First-principles data

| crystal | space group | system | functional | remark | result | expt. |
|---|---|---|---|---|---|---|
| hafnium zirconium titanium nitride (HfZrTiN3) | No. 156 | under uniaxial strain of +2% in the [0001] direction, other dimensions fixed | DFT-LDA | - | near-Fermi-level density of states (DOS, window half-width ≈ 0.2 eV) 0.343 states/eV per atom | - |
| hcp Cu | - | - | GGA-PBEsol | - | near-Fermi-level density of states (DOS, window half-width ≈ 0.2 eV) 0.324 states/eV per atom; Fermi velocity averaged over the Fermi surface 10.00 10⁵ m/s | - |
| cubic F3RbZn | - | (111) biaxial strain, ε_∥ = +1.5%, ε_⊥ = 0 | GGA-PBE | - | lowest ω_opt(Γ) (< 0 if imaginary) 102.7 1/cm; average electronic part of the relative permittivity 2.494; n_∞ (orientational average) 1.579; Δn (n_e − n_o) -0.002 | unstrained F3RbZn (Pm-3m): refractive index = 1.508 (powder, at 589 nm, grain immersion) |
| intermetallic Fe3Co4Pt | No. 65 | - | EAM (force field) | doubtful: it relaxed to a cell whose proportions differ from the given one's by over 8% | arithmetic mean of the Voigt and Reuss shear moduli 77.43 GPa; Hill Young's modulus E_H 208.0 GPa; Poisson's ratio (Hill) 0.343; polycrystalline longitudinal sound velocity 5.445 km/s; polycrystalline transverse sound velocity 2.661 km/s; Debye temperature from elastic constants 395.9 K | - |
| BiSb3SeTe5 | No. 8 | (100)-plane biaxial strain: -4.5% | DFT-LDA | - | theoretical energy gap 0.00 eV | - |
| Al3AsP2 | No. 44 | using the Ga3P2As cell parameters | GGA-PBEsol | - | average nearest-neighbor distance 2.369 Å; Al-site bond length averaged over the 4 nearest neighbours 2.386 Å | - |
| lead zirconium oxide (PbZrO3) | No. 38 | (001)-plane biaxial strain: +2% | HSE06@PBE | - | theoretical energy gap 3.68 eV | - |
| scandium aluminum indium nitride (Sc3Al2InN6) | No. 12 | - | MACE-MPA-0 (machine-learned potential) | - | compression modulus 203 GPa | - |
| ZrO2 | P42/nmc | at 1.5 GPa | PET-OMAD-S (machine-learned potential) | - | volume per atom 11.0 Å³/atom | ZrO2 (P42/nmc) at ambient pressure: volume = 11.13 Å³/atom (diffraction) |
| lead mercury zinc sulfide (PbHgZnS3) | No. 156 | - | GGA-PBEsol | - | hole effective mass m_h* harmonically averaged over directions 0.420 m_e | - |
| cadmium zinc sulfide (CdZn3S4) | No. 156 | under uniaxial strain of +2.4% in the [1-100] direction, other dimensions fixed | HSE06@PBE | - | theoretical energy gap 2.59 eV | Cd0.25Zn0.75S (alloy, P63mc): band gap = 3.2 eV (film, optical absorption) |
| rhodium sulfide (Rh2S3) | No. 167 | pressurized to 3 GPa | GGA-PBE | - | volumetric change -1.993 % | - |
| AsAuO7P2 | No. 5 | using the AuSbP2O7 cell parameters | PBE0@PBE | - | theoretical direct gap E_g,dir 4.681 eV | - |
| Sr | No. 12 | - | r²SCAN | - | energy relative to the face-centred cubic (fcc) structure 2.63 meV atom⁻¹; Poisson's ratio (Hill) 0.290; polycrystalline longitudinal sound velocity 2.847 km/s; polycrystalline transverse sound velocity 1.548 km/s; Debye temperature from elastic constants 133.6 K | Sr (Fm-3m): longitudinal speed of sound = 2.7 km/s, transverse speed of sound = 1520 m/s; Sr (fcc): Debye temperature = 147 K (low-temperature value); Sr (fcc, Fm-3m): Poisson's ratio = 0.28 (polycrystal) |
| TaNbP2 | Imm2 | -0.5% biaxial strain in the (010) plane | DFT-LDA | - | lattice parameter along the a axis 3.278 Å; lattice constant b 3.321 Å; lattice parameter c 11.19 Å; calculated density 9.153 g cm⁻³; average nearest-neighbor distance 2.499 Å; smallest first-neighbour distance of niobium 2.496 Å | - |
| B4Ga3InO12 | No. 155 | (0001)-plane biaxial strain: -1.6% | GGA-PBE | - | volume per atom 9.6 Å³/atom | - |